Calculated properties

## rhombohedral C2 Cd1 O6 Zn1 in R-3
DFT-PBEsol results
static k value: 9.8

## tetragonal Ga1 Se1 Te1 Tl1 in P4/mbm
DFT-r2SCAN results
remark: doubtful: it includes the strain energy of another functional's geometry
E$_f$: -0.55 eV atom⁻¹

## tetragonal Ba2 Hf1 O6 Zr1 in P4/mmm
DFT-HSE06 results
calculated E$_g$^dir: 5.014 eV

## monoclinic O4 Ta1 Y1 in P2$_1$, biaxial ε$_∥$ = +1%, (001) plane
DFT-PBEsol results
atomic volume: 11.9 Å³/atom
measured: unstrained O4 Ta1 Y1 (P2/c): volume = 12.21 Å³/atom (diffraction)

## tetragonal Cl1 F1 Li2 in P4/mmm
PET-MAD-S 1.6 (machine-learned potential) results
atomic volume: 12.9 Å³/atom

## Pb3Sn in P-4m2
PET-MAD-S 1.6 (machine-learned potential) results
incompressibility: 34 GPa

## tetragonal Nb1 O6 Sr2 Ti1 in P4/mmm, 9 GPa
DFT-PBEsol results
density of states within about 0.2 eV of the Fermi energy: 0.183 states/eV per atom

## tetragonal Al1 H8 N4 Rb1 in P4/n
DFT-PBEsol results
m$_e$*: 0.41 m_e

## monoclinic Nb1 O5 Ta1 in C2/m
DFT-PBEsol results
lattice constant a: 7.672 Å
b: 7.712 Å
lattice parameter c: 6.802 Å
ρ$_{calc}$: 6.100 g/cc
⟨d$_{NN}$⟩: 1.925 Å
cell angle beta (conventional cell): 106.8 °

## monoclinic Al3 In2 N8 Sc3 in Cm, ordered Cm structure with 67% unlike-atom pairs
DFT (LDA) results
remark: doubtful: it includes the strain energy of another functional's geometry
total energy minus that of the C2/m configuration in which 33% of pairs are unlike: 47.92 meV atom⁻¹

## hexagonal B5 N6 Sc1 in P-62m, fixed AlB$_5$N$_6$ cell
DFT-r2SCAN results
calculated E$_g$^dir: 2.497 eV

## rock-salt ZnO in Fm-3m, +2% biaxial strain in the (111) plane
DFT (LDA) results
strain energy: 7.595 meV atom⁻¹
mean in-plane stress σ$_∥$ (positive = tensile): 6.349 GPa